X2-Y2SiO5 by revPBE -> mean atomic volume 14.1 Å³ per atom [measured: volume = 13.32 Å³/atom (diffraction)]
L10 NbIr by revPBE -> mean atomic volume 16.2 Å³ per atom [measured: volume = 15.65 Å³/atom (diffraction)]
NiWO4 (P2/c) by rVV10 -> mean atomic volume 11.0 Å³ per atom [measured: volume = 10.65 Å³/atom (diffraction)]
α-BiB3O6 (C2, No. 5) by DFT-LDA -> mean atomic volume 10.5 Å³ per atom [measured: volume = 11.13 Å³/atom (diffraction)]
spinel CdCr2O4 (Fd-3m, No. 227) by r²SCAN+D3 -> mean atomic volume 11.3 Å³ per atom [measured: volume = 11.34 Å³/atom (diffraction)]
CsCl-type ScIr by r²SCAN+D4 -> mean atomic volume 16.4 Å³ per atom [measured: volume = 16.48 Å³/atom (diffraction)]
NaCrSi2O6 (C2/c) by optB86b-vdW -> mean atomic volume 10.6 Å³ per atom [measured: volume = 10.46 Å³/atom (diffraction)]
hexagonal YGa2 (P6/mmm, No. 191) by PET-OMat (a learned potential that was trained on PBE), at its own relaxed structure and not DFT's -> mean atomic volume 21.1 Å³ per atom [measured: volume = 21.05 Å³/atom (diffraction)]
wadeite-type K2Si4O9 by r²SCAN -> mean atomic volume 12.0 Å³ per atom [measured: volume = 12.00 Å³/atom (diffraction)]
orthorhombic KGaSnSe4 (I222, No. 23) by DFT-LDA -> mean atomic volume 28.3 Å³ per atom
rhombohedral NaInSe2 (R-3m, No. 166) by r²SCAN -> mean atomic volume 24.1 Å³ per atom [measured: volume = 23.79 Å³/atom (diffraction)]
C14 ScFe2 by PBE0 -> mean atomic volume 15.6 Å³ per atom [measured: ScFe2 (Fd-3m): volume = 14.53 Å³/atom (diffraction)]